Simulation summary

r2SCAN predicts that C2 Hf1 Si1 [P-4m2] (+1.5% isotropic strain within the (001) plane) has a V/N of 13 Å³ per atom.

PET-OMAD-S (machine-learned potential) gives cubic perovskite RbZnF3 [Pm-3m] a V/N of 14 Å³ per atom. In experiments on RbZnF3 (P63/mmc), the volume is 14.50 Å³/atom (diffraction).

revTPSS predicts that CuI (copper iodide) [Cmcm] has a V/N of 23 Å³ per atom. Experiment gives CuI (F-43m) a volume of 27.74 Å³/atom (diffraction).

PBEsol predicts that Co2ZrSi2 [I4/mmm] (at 20 GPa) has a V/N of 12 Å³ per atom.

PET-OMAD-S (machine-learned potential) gives NaAlSi [P4/nmm] (at 4 GPa) a V/N of 19 Å³ per atom. In experiments on NaAlSi (P4/nmm) at ambient pressure, the volume is 21.03 Å³/atom (diffraction).

r2SCAN predicts that bcc vanadium (uniaxial strain ε = +0.5% along [001]) has a V/N of 13 Å³ per atom. When unstrained V (Im-3m) is measured, the volume is 13.78 Å³/atom (diffraction).

CHGNet 0.3.0 (machine-learned potential) gives Ag1 Al1 [R-3m] a V/N of 17 Å³ per atom.

PBEsol gives Al1 C1 Ti1 W1 [P-6m2] a V/N of 13 Å³ per atom.

PET-OMAD-S (machine-learned potential) predicts that Hf1 N3 Zr2 [I4/mmm] has a V/N of 12 Å³ per atom.

r2SCAN gives Al2 Ga1 N3 [I4/mmm] (-0.75% isotropic strain within the (100) plane) a V/N of 9 Å³ per atom.

PET-OMAD-S (machine-learned potential) gives cubic perovskite barium tin oxide (at 20 GPa) a V/N of 13 Å³ per atom. When BaSnO3 (Pm-3m) at ambient pressure is measured, the volume is 13.87 Å³/atom (diffraction).

r2SCAN predicts that hexagonal close-packed calcium (initial structure: hcp) has a V/N of 43 Å³ per atom. As measured, Ca (Fm-3m) has a volume of 43.93 Å³/atom (298 K, diffraction).

LDA gives 2H-SnS2 [P-3m1] (-1.5% biaxial strain in the (0001) plane) a V/N of 21 Å³ per atom.

PBEsol predicts that yuanjiangite (AuSn) (+3% isotropic strain within the (11-20) plane) has a V/N of 23 Å³ per atom. As measured, unstrained AuSn (P63/mmc) has a volume of 22.35 Å³/atom (diffraction).

GFN1-xTB (tight binding) predicts that rock-salt AgCl [Fm-3m] has a V/N of 22 Å³ per atom. Experimentally, it has a volume of 21.33 Å³/atom (diffraction).

PET-OMat-S (machine-learned potential) gives Hf2CN [R-3m] a V/N of 12 Å³ per atom.